Computed values

Cd4 S1 Se2 Te1 [No. 121] was studied in hybrid DFT (HSE06), where its computed E_g (direct) equals 1.523 eV.

Ca1 Ir1 Sn1 [No. 129] was studied in DFT (PBEsol), where its E_f equals -0.55 eV/atom.

Within rev-vdW-DF2, Si4C3Ge [Pmm2] (-1% biaxial strain in the (001) plane) is found to have a volume of 12.3 Å³/atom.

Within DFT (PBEsol), Pb3MgS2Se2 [R-3m] is found to have a lowest zone-centre optic mode frequency (negative when imaginary) of 40.73 1/cm, a direction-averaged lattice contribution to the thermal conductivity at room temperature of 0.932 W/m-K, a phonon thermal conductivity κ_ph in the plane normal to c at room temperature of 0.884 W/m-K, a κ_ph ∥ c at room temperature of 1.028 W/m-K and a lattice thermal conductivity (κ_xx + κ_yy + κ_zz)/3 at room temperature with one isotope per element of 0.934 W/m-K.

Within MS-PBEl, Ag1 O4 Sr2 [No. 139] is found to have a DOS within ~0.2 eV of E_F of 0.096 states/eV per atom.

S2 Se4 Sn2 Zr1 [No. 156] (uniaxially strained by +2.4% along [0001]) was studied in HSEsol, where its computed E_g (direct) equals 1.565 eV.

Within PET-OMat-S (machine-learned potential), Al1 Pt2 Rh1 [No. 123] is found to have a lowest zone-centre optic mode frequency (negative when imaginary) of 93.48 1/cm.

Mg7In [Fm-3m] was studied in SOGGA, where its DOS within ~0.2 eV of E_F equals 0.424 states/eV per atom.

Au1 Pd2 V1 [No. 69] was studied in PET-OMat-S (machine-learned potential), where its Hill shear modulus equals 68.23 GPa, its VRH Young's modulus equals 178.9 GPa, its frequency of the highest optical mode at Γ in the computed cell equals 209.4 1/cm, its Poisson's ratio (Voigt–Reuss–Hill average) equals 0.311, its aggregate compressional wave velocity V_P equals 4.473 km/s and its polycrystalline transverse sound velocity equals 2.342 km/s.

Within rVV10, PbCl4 [I-42m] (at 6 GPa) (remark: without LO-TO splitting) is found to have a highest optical phonon frequency at Γ of 342 1/cm.

Mg3ZnO4 [P-6m2] (+1.5% biaxial strain in the (0001) plane, other dimensions held) was studied in DFT (r2SCAN), where its computed electronic band gap equals 2.87 eV.

Within DFT (r2SCAN), HgZn4Se2Te3 [R3m] (+2.4% uniaxial strain along [11-20], other dimensions held) is found to have a lowest zone-centre optic mode frequency (negative when imaginary) of 19.73 1/cm.

Measurements on unstrained CaMoO4 (I41/a) find a highest zone-centre phonon of 877 cm⁻¹ (Raman spectroscopy). Within DFT (r2SCAN), scheelite-type calcium molybdate [No. 88] (+3% equibiaxial strain in (110)) (remark: without LO-TO splitting) is found to have a highest optical phonon frequency at Γ of 890 1/cm.

Al1 In1 N4 Sc2 [No. 156] was studied in PET-OMAD-S (machine-learned potential), where its Hill shear modulus equals 46.42 GPa, its VRH Young's modulus equals 125.9 GPa, its elastic constant C11 equals 226.4 GPa, its elastic constant C12 equals 117.0 GPa, its elastic constant C13 equals 121.2 GPa and its elastic constant C33 equals 158.5 GPa.

Within DFT (r2SCAN), Ge1 La3 Zn2 [No. 123] is found to have a volume of 26.5 Å³/atom.

Within DD-r2SCANH, H2MgO2 [Cm] is found to have a computed electronic band gap of 9.05 eV.